DFT results

Nd2O3 in P-3m1 was studied in DFT-PBEsol, where its largest local magnetic moment (spin contribution) equals 2.827 Bohr magnetons. In the lab, it shows an ordered moment of 1.87 μB (trigonal A-type, ceramic, for Nd, 0.28 K, neutron powder diffraction).
Within PBEsol+U+SOC, a two-dimensional (2D) nanosheet of F2 Np1 O2 is found to have a largest local magnetic moment (spin contribution) of 1.089 Bohr magnetons and a maximum absolute m_orb over all atomic sites of 1.922 Bohr magnetons.
Within DFT-HSE06, MnCdSe2 in P-6m2 (2 + 2 superlattice) (remark: not the ground state) is found to have a largest local magnetic moment (spin contribution) of 4.489 Bohr magnetons.
O4 V1 W1 in P21/m (4 + 4 superlattice) was studied in HISS, where its largest local magnetic moment (spin contribution) equals 1.361 Bohr magnetons.
Within DFT-PBEsol, EuLiTeF in P4/nmm is found to have a largest local magnetic moment (spin contribution) of 6.774 Bohr magnetons.
Within DFT-HSE06, Mg1 Mn1 Se2 in P4/nmm (2 + 2 superlattice) (remark: not the ground state) is found to have a largest local magnetic moment (spin contribution) of 4.548 Bohr magnetons.
Ni6CuAu in P2/c (2 + 2 superlattice) was studied in DFT-r2SCAN (remark: doubtful: differences from other cells or methods may come from unequal k-meshes, smearings or other settings), where its largest local magnetic moment (spin contribution) equals 0.708 Bohr magnetons.
Br4 Li2 Mn1 in Cmmm was studied in DFT-r2SCAN, where its largest local magnetic moment (spin contribution) equals 4.612 Bohr magnetons and its orbital magnetic moment of the most magnetic element equals 0.006 Bohr magnetons.
Eu2Li2Te2HF in P-4m2 (1 + 1 superlattice) was studied in PBEsol0, where its largest local magnetic moment (spin contribution) equals 6.838 Bohr magnetons.
Within WC, O4 Sn1 V1 in Cmmm (1 + 1 superlattice) is found to have a largest local magnetic moment (spin contribution) of 0.882 Bohr magnetons.
Within DFT (LDA), Co1 F2 in P42/mnm is found to have a largest local magnetic moment (spin contribution) of 2.609 Bohr magnetons. Measurements on Co1 F2 (P42/mnm) find an ordered moment of 2.57 μB (for Co, at a low temperature).
Within HSEsol, CrHfN2 in I41/amd is found to have a largest local magnetic moment (spin contribution) of 2.795 Bohr magnetons.